WNiB (space group Cmcm) by DFT-r2SCAN → heat of formation -0.3 eV per atom
ilmenite-type NaNbO3 (space group R-3) by vdW-DF-cx → heat of formation -2.7 eV per atom [experimental value: NaNbO3 (orthorhombic, Pbcm): formation enthalpy = -1287 kJ/mol (298 K)]
ScIn2S4Br (space group C2/m) by DFT-r2SCAN → heat of formation -1.1 eV per atom
BaSrGa2Si2 (space group P4mm) by DFT (LDA) → heat of formation -0.3 eV per atom
Sr2CuN2 (space group I4/mmm) by PET-MAD-S 1.6 (machine-learned potential) → heat of formation -0.6 eV per atom
Cu4Cd2SiGeS8 (space group Pm) by DFT-PBEsol → heat of formation -0.5 eV per atom
MgThI4Br2 (space group C2/m) by r²SCAN+rVV10 (remark: doubtful: it includes the strain energy of another functional's geometry) → heat of formation -1.7 eV per atom
Ta4WMoRu2 (space group Amm2) by DFT-HSE06 (remark: doubtful: it includes the strain energy of another functional's geometry) → heat of formation -0.5 eV per atom
YAlN2 (space group C2/m) by DFT (LDA) → heat of formation -1.6 eV per atom
Zn3S2Se (space group P63mc) by r²SCAN+D3(BJ)-ATM → heat of formation -1.0 eV per atom
Mg4Ag3PtSb4 (space group P-43m) by LAK → heat of formation -0.3 eV per atom
Hf3SSe5 (space group P3m1) by r²SCAN+D3(BJ) → heat of formation -1.6 eV per atom
Zr6NiIn2 (space group P-62m) by MS2 (remark: doubtful: it includes the strain energy of another functional's geometry) → heat of formation -0.3 eV per atom
Ni5Al2 (space group R-3m) by RPA@PBEsol (remark: doubtful: it includes the strain energy of another functional's geometry) → heat of formation -0.3 eV per atom
LaIrGa3 (space group I4mm) by DFT-HSE06 → heat of formation -0.8 eV per atom
BeCd3Te4 (space group I-42m) by MS1 → heat of formation -0.4 eV per atom
NbNi2 (space group I4/mmm) by MS2 (remark: doubtful: it includes the strain energy of another functional's geometry) → heat of formation -0.2 eV per atom
Ca2LaRuO6 (space group P-1) by SevenNet-l3i5+D3(BJ) (machine-learned potential) (remark: not the ground state; doubtful) → heat of formation -2.4 eV per atom
MoF5 (space group C2/c) by BEEF-vdW → heat of formation -2.5 eV per atom [experimental value: MoF5 (C2/m): formation enthalpy = -1387 kJ/mol (alkaline hydrolysis calorimetry)]
HgTlAlSeTe3 (space group P1) by DFT (LDA) → heat of formation -0.3 eV per atom
Cu2AuSbSe4 (space group I-42m) by DFT-PBEsol → heat of formation -0.1 eV per atom
InAl4As4Sb (space group R3m) by DFT-PBEsol → heat of formation -0.3 eV per atom
In2Al3Sb5 (space group R3m) by DFT-r2SCAN → heat of formation -0.2 eV per atom
SrMgPdGe2 (space group I-4m2) by DFT-PBEsol → heat of formation -0.6 eV per atom